Calculations on Y₂Rh₂In (space group Immm, no. 71) with HSE (remark: doubtful: it includes the strain energy of another functional's geometry) yield a formation energy per atom of -0.96 eV atom⁻¹.
Calculations on YSc₄Pd₅ (space group P4/mmm, no. 123) with MACE-MPA-0 (machine-learned potential) yield a formation energy per atom of -0.89 eV atom⁻¹.
Calculations on Sc2SeS (space group R3m) with GGA-PBEsol yield a softest optical mode frequency at q = 0 (negative if unstable) of 170.6 1/cm.
With HSE, we obtain for the (010) surface of YNbN₂O (space group Pmc2₁, no. 26) (12.3 Å thick) an EA of 2.80 eV.
Calculations on LiZrCu3Au (space group R3m) with DFT-LDA (remark: doubtful: it includes the strain energy of another functional's geometry) yield a formation energy per atom of -0.19 eV atom⁻¹.
Calculations on a Pb_Sn center in SrSn₂ (space group P3̄m1, no. 164) (1 out of 18) with DFT-LDA yield a theoretical electronic gap between occupied and empty levels of 0.000 eV.
Calculations on Rh₂In₃ (space group P3̄m1, no. 164) with r²SCAN+SOC yield a D(E) averaged from about 0.2 eV below to about 0.2 eV above EF of 0.617 states/eV per atom.
As measured, undoped CuGaO2 (R-3m) has a band gap of 2.55 eV (powder, optical absorption). With r²SCAN, we obtain for a Cr_Cu center in delafossite CuGaO₂ (x_Cr = 14.3%) a theoretical largest spacing between adjacent energy levels near the Fermi level of 0.253 eV and a theoretical electronic gap between occupied and empty levels of 0.253 eV.
With HSE, we obtain for the (100) surface of LaTi₂Rh₂ (space group I4/mmm, no. 139) (8.5 Å thick) a work function of 3.39 eV.
Calculations on V₄AgTe₈ (space group F4̄3m, no. 216) with GGA-PBEsol (remark: without LO-TO splitting) yield a maximum zone-center phonon frequency (no LO-TO splitting) of 274 1/cm.
With r²SCAN, we obtain for a neutral Vac_Co center (site 1 of 3) in YCo₃ (space group C2/m, no. 12) (supercell size: 36 atoms) a D(E) averaged from about 0.4 eV below to about 0.4 eV above EF of 0.845 states/eV per atom, a spin polarization ratio near the Fermi energy of -51.90 %, a cell spin magnetic moment of 35.54 μ_B and a maximum site-projected spin moment of 1.865 μ_B.
With MS1, we obtain for Rh₃Mg₂In (space group P4/mmm, no. 123) a D(E) averaged from about 0.4 eV below to about 0.4 eV above EF of 0.409 states/eV per atom.